Simulation summary

Calculations on DyCo4B (P6/mmm, #191) with r2SCAN yield a shear modulus of 78.0 GPa, a Young's modulus of 203 GPa, a Poisson ratio of 0.30, a density of 9.27 g/cm³, a hydrostatic bulk modulus of 169 GPa and a universal anisotropy index of 0.07.

Calculations on C6H8CdN6O6 (P21/c, #14) with r2SCAN+rVV10 yield an electrons per atom (filled shells, N 2p) of 3.6, a band centre from the valence band top (filled shells, N 2p) of -4.12 eV, an electrons per atom (filled shells, H 1s) of 0.5 and a band centre from the valence band top (filled shells, H 1s) of -6.88 eV.

With r2SCAN+rVV10, we obtain for C11H12ClNO3 (P-1) an electron mass (at 23° from [1−10]) of 5.2 m_e, an electron mass (at 8° from [110]) of 9.1 m_e and an electron mass (at 2° from the normal to the ab plane) of 21 m_e.

Calculations on LaYFe2Si2 (P4mm, #99) with r2SCAN yield a states at the Fermi level per eV per atom of its element (La 5d) of 0.90, a states at the Fermi level per eV per atom of its element (La 4f) of 0.077, a states at the Fermi level per eV per atom of its element (Y 4d) of 0.82, a states at the Fermi level per eV per atom of its element (Fe 3d) of 0.84 and a states at the Fermi level per eV per atom of its element (Si 3p) of 0.12.

Calculations on Ca3Pt3Ga8 (C2/m) with r2SCAN yield a permittivity at 633 nm (ε1) of -3.3 and a permittivity at 633 nm (ε2) of 23.

Calculations on La2Mo3O12 (P-421m, #113) with r2SCAN shifted to the HSE06 gap yield an onset of direct absorption at 1 per μm of 5.41 eV, a calculated onset above band gap of 0.19 eV, an onset of direct absorption at 10 per μm of 5.69 eV, a direct absorption at 589 nm of 0.00 per μm and an efficiency of an ideal solar cell 0.5 μm thick by direct absorption of 0.0 %.

With r2SCAN+rVV10, we obtain for C5H5ClN2 (P21/c) a volume of 10.7 Å³ per atom. When it is measured, the volume is 10.39 Å³/atom (100 K, diffraction).

Calculations on LaCuAsP (I4/mmm, #139) with r2SCAN yield a reflectance (450 nm) of 43 %, a reflectance (550 nm) of 40 %, a reflectance (633 nm) of 44 % and a reflectance (650 nm) of 45 %.